Computed values

## arsenic monoselenide (P2_1/c)
HSE results
calculated Eg (direct): 2.40 eV

## ordered SnSe0.5S0.5 (Pmn2_1)
HSE results
calculated Eg (direct): 1.40 eV
calculated SOC-corrected band gap: 1.01 eV

## tin(IV) oxide (P3_221)
HSE results
calculated Eg (direct): 3.48 eV
experimental value: SnO2 (tetragonal, P42/mnm): band gap = 3.6 eV

## beta-Li2TiO3 (C2/c)
HSE results
calculated Eg (direct): 4.95 eV

## cobalt metagermanate (C2/c)
r²SCAN results
calculated Eg (direct): 1.03 eV
calculated SOC-corrected band gap: 1.03 eV

## CdZnSi2As4 (I-4)
HSE results
calculated Eg (direct): 1.70 eV
calculated SOC-corrected band gap: 1.62 eV

## Sr3WN4 (Pmn21)
HSE results
calculated Eg (direct): 3.25 eV
calculated SOC-corrected band gap: 3.13 eV

## Sb3AsTe6 (Cm)
HSE results
calculated Eg (direct): 0.58 eV
calculated SOC-corrected band gap: 0.22 eV

## K2Cd3SnP4 (Cm)
HSE results
calculated Eg (direct): 0.17 eV
calculated SOC-corrected band gap: 0.17 eV
density: 4.17 g/cc
decomposition energy (negative if stable): -6 meV/atom

## AgMgVO4 (Pnma)
HSE results
calculated Eg (direct): 3.92 eV

## Zn3Al2S6 (R3)
HSE results
calculated Eg (direct): 3.79 eV

## TlHoSe2 (R-3m)
r²SCAN+rVV10 results
remark: 4f levels left out
calculated Eg (direct): 2.34 eV

## ZnInAsTe (R3m)
HSE06+D3 results
calculated Eg (direct): 1.15 eV
calculated SOC-corrected band gap: 0.94 eV
density: 5.78 g/cc
decomposition energy (negative if stable): 15 meV/atom

## AgAsO3 (C2/c)
HSE results
calculated Eg (direct): 2.51 eV

## ordered Hg0.2Zn0.8S (R3m)
HSE results
calculated Eg (direct): 1.96 eV

## CaAlO(BO3) (Ccc2)
HSE results
calculated Eg (direct): 6.55 eV
density: 2.59 g/cc
decomposition energy (negative if stable): -6 meV/atom

## Sc6MoO12 (R-3)
r²SCANh results
calculated Eg (direct): 3.79 eV
calculated SOC-corrected band gap: 3.66 eV
density: 4.34 g/cc
decomposition energy (negative if stable): 12 meV/atom

## cubic boron nitride
HSE results
calculated Eg (direct): 10.59 eV
experimental value: BN (hexagonal (layered), P63/mmc): smallest direct gap = 6.42 eV (film, 300 K, photocurrent excitation spectroscopy)

## chromium oxide bromide (Pmmn)
HSE results
calculated Eg (direct): 3.02 eV

## Zr2N2S (P63/mmc)
HSE results
calculated Eg (direct): 2.64 eV
calculated SOC-corrected band gap: 1.43 eV
experimental value: Zr2N2S (P63/mmc): optical gap = 2.9 eV (film, nanostructure, 99 nm, ellipsometry)

## AlSiS (R-3m)
HSE results
calculated Eg (direct): 2.16 eV

## MnGaSi (I4mm)
HSE results
calculated Eg (direct): 2.11 eV
calculated SOC-corrected band gap: 1.86 eV

## osmium disilicide (Cmce)
HSE results
calculated Eg (direct): 1.59 eV
calculated SOC-corrected band gap: 1.45 eV
experimental value: band gap = 1.4 eV (β-FeSi2 type, orthorhombic, 300 K, indirect)

## Hf2ZrN4 (Pnma)
HSE results
calculated Eg (direct): 0.60 eV
calculated SOC-corrected band gap: 0.60 eV